HSE gives MnZnS2(11-20) [P3m1, no. 156] (film 7.7 angstroms in thickness) (remark: not the ground state; doubtful: the run may have ended in a false, metastable or unconverged electronic or spin state) an electron affinity of 3.14 eV.
PET-OMat-S+D3(BJ) (machine-learned potential) predicts that Cu(i)^0 in ScHF2 [P4/mmm, no. 123] (vs. pure elements, 32 atoms/cell) has a formation energy of 1.57 eV.
GGA-PBEsol predicts that the (010) surface of Sb4S3Te3 [C2/m] (6.1 Å film) has an ionization potential of 4.49 eV.
vdW-DF2 gives an ultrathin sheet of r-BN [R3m, no. 160] (layer count 4) (remark: doubtful) an ionization potential of 5.77 eV.
DFT-LDA gives the (001) facet of periclase (MgO) (film 12.5 angstroms in thickness) a calculated band gap of 3.80 eV. In experiments on bulk MgO (rock salt, Fm-3m), the band gap is 7.83 eV.
r²SCAN predicts that ordered W0.6Mo0.4Si2(001) [Fmmm, no. 69] (film 11.3 angstroms in thickness) has a surface energy of 2.27 J/m².
MACE-MPA-0 (machine-learned potential) gives ordered Ta0.5Nb0.5Al3 [C2/m, no. 12] a formation energy of -0.39 eV per atom.
AM05 predicts that InBi [F-43m] (remark: doubtful) has a density of states within about 0.2 eV of the Fermi level of 0.088 states/eV per atom.
GGA-PBE predicts that LiScF4 [C2/m] has a highest zone-centre vibration of the computed cell of 530.3 cm⁻¹.
DFT-LDA predicts that O(N) (next to 6 Hf) in ordered Hf0.75Zr0.25N [Pm-3m, no. 221] (1 of 16 replaced) (remark: doubtful: it includes the strain energy of another functional's geometry) has a substitution energy of -1.14 eV.
PBE+D3(BJ) predicts that In(Sn) in a sheet of SnO2 (doped with 14.3% indium) has a net spin moment of the cell of 1 μB and a largest spin moment on one atom of 0.160 μB.
GGA-PBE gives ordered NaAl0.5In0.5Si2O6 [C2, no. 5] a longitudinal speed of sound in a polycrystal of 7.160 km/s, a transverse speed of sound in a polycrystal of 4.085 km/s and an elastic Debye temperature of 603.4 K.
GGA-PBE gives a neutral Mo vacancy in TaMoC2 [P-6m2] (36-atom cell) a density of states within about 0.4 eV of the Fermi level of 0.462 states/eV per atom.
r²SCAN gives IrPt3Si4 [Pm, no. 6] a density of states within about 0.4 eV of the Fermi level of 0.211 states/eV per atom.
r²SCAN gives C40 NbSi2(0001) [P6222, no. 180] (film 4.4 angstroms in thickness) a density of states within about 0.2 eV of the Fermi level of 0.652 states/eV per atom.
SCAN predicts that ordered In0.4Ga0.4Al0.2As(010) [Cm, no. 8] (film 4.1 angstroms in thickness) has an electron affinity of 3.61 eV.